crystal  space group  case  lab value  functional  remark  result
intermetallic Co₃Ni₅  P2/m  -  -  r2SCAN  -  E_f 0.00 eV atom⁻¹
lanthanum rhodium oxide (LaRhO₃)  Pnma  (011) surface  -  r2SCAN  may be polar  surface energy γ 1.73 J/m²
Ag2BiO3  Pnn2  -  optical gap = 1.25 eV (roughly, at an unstated temperature, by spectroscopic ellipsometry, on a polycrystal)  HSE06  -  calculated direct band gap 1.65 eV
TlBiO3  Pnma  -  -  rev-vdW-DF2  -  volume per atom 15.0 Å^3/atom
ordered CdTe₀.₂S₀.₈  Cm  -  -  HSE06  -  E_f -0.71 eV atom⁻¹
sodium molybdenum telluride (NaMo₃Te₃)  P6₃/m  -  -  r2SCAN  -  E_f -0.50 eV atom⁻¹
cesium zinc iodide (CsZnI₃)  Cmc2₁  -  -  r2SCAN+rVV10  -  crystallographic density Dx 4.58 g/cc; energy above the convex hull of competing phases -1 meV/atom; cohesion energy 2.50 eV atom⁻¹
Ga₃N₂₀NiO₅₆  P1  (1̄11) surface  -  r2SCAN+rVV10  -  surface energy γ 0.20 J/m²
intermetallic MnFe₄Ga  P1̄  (012̄) surface  -  r2SCAN  -  work function 3.96 eV
neodymium tantalum nitride (NdTa₂N₄)  Pnma  neutral N vacancy (VN), N-rich growth conditions  -  r2SCAN  -  E_f 3.27 eV
zirconium molybdenum nitride (Zr₃MoN₆)  Cmc2₁  -  -  HSE06  -  calculated direct band gap 2.74 eV; calculated band gap with SOC 2.45 eV
Hf4Co2In3Ga2  P2/m  -  -  r2SCAN  -  net magnetization 0.00 Bohr magnetons per atom
Mg2AlAsN4  Pmn21  -  -  HSE06  -  volume per atom 11.5 Å^3/atom
Mg(BF4)F  C2/c  -  -  DD-RSH-CAM  -  calculated energy band gap 15.13 eV
HoPO4  P21/c  -  -  the study of doping limits (r2SCAN, against HSE06's band edges)  -  p-type Fermi-level pinning energy above the valence-band maximum 1.35 eV; n-type doping limit below the CBM 2.22 eV
intermetallic CaCu₂Zn₉  I4₁/amd  -  -  RPBE  −0.90 eV on another face  adsorption energy of CO calculated with the RPBE functional -0.34 eV
O₄₈Sc₇Sr₁₆W₈Zr  P1  -  -  r2SCAN+U  -  modulus of rigidity (G) 78 GPa; elastic modulus 201 GPa
hafnium zinc carbide (Hf₃Zn₃C)  Fd3̄m  -  -  r2SCAN  -  crystallographic density Dx 11.33 g/cc; energy above the convex hull of competing phases -21 meV/atom; cohesion energy 4.99 eV atom⁻¹; N(EF) 0.58 per eV per atom
UPt3  P63/mmc  -  volume = 17.62 Å³/atom (diffraction)  r2SCAN  -  volume per atom 17.8 Å^3/atom
Sc7V9O24  P1  (11-3) surface  -  r2SCAN+U  -  energy change upon NH₃ adsorption on a metal or metalloid ion -1.03 eV
CaAuO2  C2/m  -  -  HSE06  -  calculated direct band gap 2.40 eV; calculated band gap with SOC 2.19 eV
ScRhZn  I4mm  -  -  r2SCAN  -  bulk modulus K 128 GPa
molybdenum manganese carbide (Mo₃Mn₃C)  Fd3̄m  (111) surface  -  r2SCAN  on the Mo side of (111), next to Mn and Mo  dissociative chemisorption energy of H₂ with fragments on neighbouring sites at the r²SCAN level -1.32 eV
intermetallic Pd₃CuAl  Cmcm  -  -  r2SCAN  -  crystallographic density Dx 9.84 g/cc; energy above the convex hull of competing phases 3 meV/atom; cohesion energy 4.52 eV atom⁻¹; N(EF) 0.27 per eV per atom
Zr6PtSn  Pm-3  -  -  r2SCAN  -  volume per atom 21.1 Å^3/atom
cubic BaFeO₃  -  -  -  r2SCAN  -  degree of elongation of the equilibrium particle shape 1; flatness of the minimum-surface-energy crystal shape 1; Wulff area fraction of the main facet family 99 %; mean surface energy of the equilibrium morphology 0.656 J/m²; nanoparticle formation energy (size 5 nm) -2.132 eV atom⁻¹; equilibrium crystal shape (ECS) sphericity Ψ 0.95
ordered CaSn₁.₈₇₅Ge₀.₁₂₅O₅  Cm  -  -  HSE06  -  calculated energy band gap 3.27 eV
O₅₆SbV₁₅Zr₈  R3  -  -  HSE06  -  calculated band gap with SOC 4.07 eV
intermetallic Hf₂Ta₂Al₃  P6/mmm  (112̄0) surface  -  r2SCAN  -  surface energy γ 2.15 J/m²
MgZn3Te4  I-42m  (001) surface  -  r2SCAN  -  surface energy γ 0.41 J/m²
MgGa2GeN4  Pmn21  wavelength: 589  -  HSE06 with independent particles, at 589 nm  -  n at 589 nm (HSE06, for ħω < direct Eg) 2.17; optical birefringence at λ = 589 nm calculated from HSE06 bands (provided ħω is below the direct bandgap) 0.021
α-Ti  -  (101̄2) surface  Ti (P63/mmc): work function = 4.16 eV (mean of literature values)  r2SCAN  -  work function 3.50 eV